[r2SCAN+SOC] MgAg2SnSe3Te [Cm, No. 8]: harmonic average of the effective mass of holes over crystal directions = 0.179 m_0
[r²SCAN] Sc4In3GaO12 [P-1, No. 2]: effective mass of electrons = 0.46 m_0
[HSE] Ga3PAsSb [Cm, No. 8]: calculated band gap = 1.19 eV
[r²SCAN] NaAlPH [P63mc, No. 186], at 5 GPa (remark: without LO-TO splitting): highest-frequency Γ mode without LO–TO splitting = 1760 cm-1
[rev-vdW-DF2] PdNiGe [P4/nmm, No. 129], ε_[110] = +1.5%, uniaxial: mean atomic volume = 14.0 A^3/atom
[MN15-L] ordered Mg0.8Cd0.2S [I-4m2, No. 119] (remark: doubtful): harmonic average of the effective mass of holes over crystal directions = 0.934 m_0
[LDA] Zn2Ga3ScO8 [R-3m, No. 166], in the unit cell of Zn2Ga3AlO8: calculated band gap = 2.95 eV
[HSE] RbK3N4F2 [Cm, No. 8]: calculated band gap = 0.00 eV
[r²SCAN] HfTi2CuAu2Al3 [Amm2, No. 38] (remark: doubtful: the average over energy may be far from the value at the Fermi level itself, and can even change the other way): density of states within about 0.2 eV of the Fermi energy = 0.544 states/eV per atom
[WC] SrAuGe3 [I4mm, No. 107] (remark: without LO-TO splitting): highest-frequency Γ mode without LO–TO splitting = 211 cm-1
[r²SCAN] Zn2Sc2Zr [I4/mmm]: (ρλ)_c = 28.90 10⁻¹⁶ Ω m²
[GGA-PBEsol] LaNi4Ga [Cmmm, No. 65]: mean atomic volume = 14.3 A^3/atom
[GGA-PBEsol] Pt5InP [P4/mmm, No. 123], in the unit cell of Pt5AlP: phonon contribution to the basal-plane electrical resistivity at room temperature = 15.32 μΩ-cm, ρc (phonon-limited, 300 K) = 10.25 μΩ-cm, electron-phonon coupling parameter = 0.133, electronic MFP λe (T = 300 K) = 29.34 nm
[HSE] KNaSnF6 [P312, No. 149] (remark: without LO-TO splitting): highest-frequency Γ mode without LO–TO splitting = 566 cm-1
[SevenNet-0 (machine-learned potential)] LiKMoO4 [I-4, No. 82]: B0 = 24 GPa
[LDA] LaRhGa [C2/m, No. 12], in the unit cell of LaCuGa: calculated band gap = 0.00 eV
[r²SCAN] PNO [P32] (remark: without LO-TO splitting): highest-frequency Γ mode without LO–TO splitting = 1347 cm-1
[MS-PBEl] La2ScInO6 [R-3, No. 148] (remark: doubtful: it includes the strain energy of another functional's geometry): formation energy from the elements = -2.98 eV atom⁻¹
[LDA] CrMn2Ga [Fm-3m, No. 225], (001)-plane biaxial strain: +1.2%: density of states within about 0.2 eV of the Fermi energy = 1.084 states/eV per atom, mean Fermi velocity ⟨vF⟩ = 2.390 10⁵ m/s, spin polarization near the Fermi level = -40.96 %, largest atomic spin magnetic moment = 3.175 μB
[PBEsol+SOC] La2GaCoO6 [R-3, No. 148], in the unit cell of La2InGaO6: density of states within about 0.2 eV of the Fermi energy = 0.823 states/eV per atom, largest atomic spin magnetic moment = 2.567 μB, magnitude of the largest atomic orbital magnetic moment = 0.203 μB
[MACE-MPA-0+D3(BJ) (machine-learned potential)] beta-Cu2HgI4 [I-42m], +3% uniaxial strain along [001]: mean atomic volume = 32.4 A^3/atom; vs experimental value: unstrained Cu2HgI4 (I-42m): volume = 32.45 Å³/atom (diffraction)
[r²SCAN] Hg3SeTe2 [P3m1, No. 156]: D_calc = 7.735 g/cm3, ⟨dNN⟩ = 2.760 Å, unit-cell parameter a = 4.561 Å, cell length c = 11.15 Å, average Hg-site bond length (4 nearest neighbors) = 2.793 Å
[HSE] Mg4Te3O [P-43m, No. 215] (remark: without LO-TO splitting): highest-frequency Γ mode without LO–TO splitting = 390 cm-1
[GGA-PBEsol] MoCo [P4/mmm, No. 123], (001)-plane biaxial strain: +2%: lowest ω_opt(Γ) (< 0 if imaginary) = 174.1 cm-1